Computed values

- CaRh2Zn3 [P6/mmm, #191]: r2SCAN volume 16.9 Å³ per atom
- PbCu2S2 [I4/mmm]: HSEsol formation energy -0.36 eV per atom
- Ca4SbI5 [Cmmm, #65]: r2SCAN+D3 density 4.04 g/cm³
- CsCuSe [Cmcm, #63]: r2SCAN calculated least direct gap 1.79 eV
- TlFe2Te2 [Cmmm, #65]: r2SCAN density 7.37 g/cm³, energy above competing phases 39 meV/atom, cohesive energy 3.34 eV/atom
- MgZrCu2 [Fm-3m]: PBE calculated band gap 0.00 eV
- Ba3Bi2CrO3 [P-6m2, #187]: r2SCAN density 6.52 g/cm³, energy above competing phases 105 meV/atom, cohesive energy 4.49 eV/atom, states at Fermi level 0.41 per eV per atom
- Fe2O3 [P-1, #2]: r2SCAN magnetic moment 0.00 μB per atom; vs measured: Fe2O3 (γ): saturation moment per atom = 0.48 μB (0 K)
- Lu2CdTe4 [Fd-3m]: r2SCAN+rVV10 density 6.85 g/cm³, cohesive energy 4.18 eV/atom
- LiDy4CoO8 [C2/m, #12]: r2SCAN+U (remark: 4f levels left out) calculated least direct gap 3.09 eV
- TaCI [Pmmn]: r2SCAN+rVV10 magnetic moment 0.00 μB per atom
- hcp Re [P63/mmc]: r2SCAN calculated band gap 0.00 eV; vs measured: band gap = 0 eV (a metal, no gap)